{"compound": "beryllium cadmium selenide (BeCdSe2)", "space_group": "Pmn21, orthorhombic", "method": "r²SCAN-L", "calculated largest spacing between adjacent energy levels near the Fermi level [eV]": 1.742, "calculated energy gap between occupied and unoccupied states [eV]": 1.742}
{"compound": "Pb3SnSe2Te2", "space_group": "R3m, rhombohedral", "method": "HSE06", "calculated largest spacing between adjacent energy levels near the Fermi level [eV]": 0.744, "calculated energy gap between occupied and unoccupied states [eV]": 0.744}
{"compound": "rock-salt PbSe", "space_group": "Fm-3m, cubic", "method": "SCAN", "calculated largest spacing between adjacent energy levels near the Fermi level [eV]": 0.529, "calculated energy gap between occupied and unoccupied states [eV]": 0.529, "measured": "band gap = 0.26 eV (NaCl type, at L)"}
{"compound": "perovskite CaTiO3", "space_group": "Pnma, orthorhombic", "system": "Mo_Ti defect, 25% Mo substitution", "method": "PBEsol", "calculated largest spacing between adjacent energy levels near the Fermi level [eV]": 2.046, "calculated energy gap between occupied and unoccupied states [eV]": 0.000, "measured": "undoped CaTiO3 (Pnma): band gap = 3.2 eV (powder, 295 K, UV-vis absorption)"}
{"compound": "MgZn7O8", "space_group": "Cm", "system": "neutral O vacancy (site 8 of 8), 32-atom cell", "method": "mBEEF", "calculated largest spacing between adjacent energy levels near the Fermi level [eV]": 1.949, "calculated energy gap between occupied and unoccupied states [eV]": 1.949}
{"compound": "triclinic La2W2O9", "system": "Lu_W defect (6-fold site), site fraction 1/4", "method": "DD-r²SCANH", "remark": "doubtful", "calculated largest spacing between adjacent energy levels near the Fermi level [eV]": 3.047}
{"compound": "TlGeVCl6", "space_group": "P312, trigonal", "system": "neutral Li_i defect, 27-atom supercell", "method": "LC-ωPBE", "remark": "doubtful: the run may have ended in a false, metastable or unconverged electronic or spin state", "calculated largest spacing between adjacent energy levels near the Fermi level [eV]": 3.215, "calculated energy gap between occupied and unoccupied states [eV]": 0.000, "largest atomic spin magnetic moment [Bohr magnetons]": 2.138}
{"compound": "Hf4ZrSSe9", "space_group": "P3m1, trigonal", "system": "neutral Zr_Hf defect (site 3 of 4), 45-atom supercell", "method": "HSE06+D3(BJ)", "calculated largest spacing between adjacent energy levels near the Fermi level [eV]": 1.061, "calculated energy gap between occupied and unoccupied states [eV]": 1.061}
{"compound": "SrCaSn2O6", "space_group": "Pmn21", "method": "DD-r²SCANH", "calculated largest spacing between adjacent energy levels near the Fermi level [eV]": 5.086, "calculated energy gap between occupied and unoccupied states [eV]": 5.086}
{"compound": "LaYCu2O2Te2", "space_group": "P4mm, tetragonal", "system": "I_Te defect (site 1 of 2), site fraction 1/8", "method": "HSE06", "calculated largest spacing between adjacent energy levels near the Fermi level [eV]": 1.310, "calculated energy gap between occupied and unoccupied states [eV]": 0.000}
{"compound": "B-Ta2O5", "system": "Mn_Ta defect, site fraction 1/8", "method": "HISS", "remark": "doubtful: the cell isn't fully relaxed", "calculated largest spacing between adjacent energy levels near the Fermi level [eV]": 3.839, "calculated energy gap between occupied and unoccupied states [eV]": 3.839, "net spin magnetic moment per cell [Bohr magnetons]": 2, "largest atomic spin magnetic moment [Bohr magnetons]": 2.728, "measured": "undoped Ta2O5 (phase not stated): band gap = 4.1 eV (approximate value)"}
{"compound": "potassium lithium cadmium oxide (KLiCd3O4)", "space_group": "Cm, monoclinic", "system": "Hg_Cd defect (site 2 of 3), 16.7% Hg substitution", "method": "vdW-DF-cx", "calculated largest spacing between adjacent energy levels near the Fermi level [eV]": 0.745, "calculated energy gap between occupied and unoccupied states [eV]": 0.745}